First-principles data

Compound, Space group, Case, Method, Remark, Result, observed
AuSn, Fddd, -, DFT (PBEsol), -, V/N 21.9 Å3/atom, AuSn (P63/mmc): volume = 22.35 Å³/atom (diffraction)
PdPt3Al8, Pm-3m, -, PET-OMAD-S (machine-learned potential), -, incompressibility 130 GPa, -
Pb2HfZrO6, R3, -, r2SCAN meta-GGA, -, hole effective mass m_h* harmonically averaged over directions 0.773 m₀; G_H 23.12 GPa; Hill-averaged Young's modulus 57.13 GPa; maximum zone-centre phonon frequency ω_max of the modelled cell 662.8 cm⁻¹; mixing enthalpy with respect to R-3 PbHfO3 and R-3 PbZrO3 0.248 meV/atom; Poisson's ratio (Voigt–Reuss–Hill average) 0.235, -
lithium iodate, Pmn2_1, -, DFT (PBEsol), -, V/N 14.6 Å3/atom, LiIO3 (P42/n): volume = 14.49 Å³/atom (diffraction)
K2CaMgF6, Fm-3m, -, DFT (PBEsol), -, Poisson's ratio (Voigt–Reuss–Hill average) 0.278; polycrystalline longitudinal elastic wave velocity v_l 6.009 km s⁻¹; transverse acoustic velocity v_T in polycrystalline form 3.331 km s⁻¹; Debye temperature from elastic wave velocities 450.9 K, -
ZrCuAl, P-6m2, -, DFT (PBEsol), -, density of states within about 0.4 eV of the Fermi energy 0.630 states/eV per atom; G_H 56.73 GPa; Hill-averaged Young's modulus 147.2 GPa; single-crystal elastic constant C11 221.9 GPa; single-crystal elastic constant C12 71.80 GPa; single-crystal elastic constant C13 108.6 GPa, -
Ru5Ni, P-6m2, +2.4% uniaxial strain along [1-100], HSE06 hybrid DFT, -, density of states within about 0.2 eV of the Fermi energy 0.674 states/eV per atom; elastic strain energy 10.63 meV/atom; uniaxial stress σ (positive in tension) 11.08 GPa, -
Ge2Se3, R-3, -, r²SCAN+rVV10, doubtful: two programs disagree under rVV10, lattice parameter c 19.00 angstrom, -
BaPtZn2Ga, I4mm, -, PET-OMat-S (machine-learned potential), -, V/N 22.2 Å3/atom, -
Cs2MgI2Cl2, I4/mmm, "-2.25% uniaxial deformation along [100], cell otherwise fixed", SCAN+rVV10, -, elastic strain energy 2.367 meV/atom; uniaxial stress σ (positive in tension) -0.859 GPa, -
RuCuGa2, P4/mmm, -, vdW-DF2, doubtful, mean Fermi velocity ⟨v_F⟩ 5.185 10⁵ m/s, -
ordered Mg0.5Zn0.5GeAs2, I-4, -, r2SCAN meta-GGA, -, calculated electronic band gap 0.78 eV, -
ordered In0.5Ga0.5S0.75Te0.25, P3m1, -, r²SCAN+D3(BJ), without LO-TO splitting, highest Γ-point phonon frequency 303 cm⁻¹, -
CsAgF6, R-3m, pressure: 1.5 GPa, DFT (PBEsol), -, V/N 16.8 Å3/atom, -
MgGa2SnN4, Pmm2, -, DFT (PBEsol), doubtful, hole effective mass m_h* harmonically averaged over directions 1.208 m₀, -
Sr4ZnIn, P4/mmm, "+2.4% uniaxial strain along [001], other dimensions held", r2SCAN meta-GGA, -, average nearest-neighbor distance 3.451 angstrom; shortest Zn–neighbor distance in the first coordination shell 3.397 angstrom; distance from Zn to its farthest first-shell neighbor 3.397 angstrom, -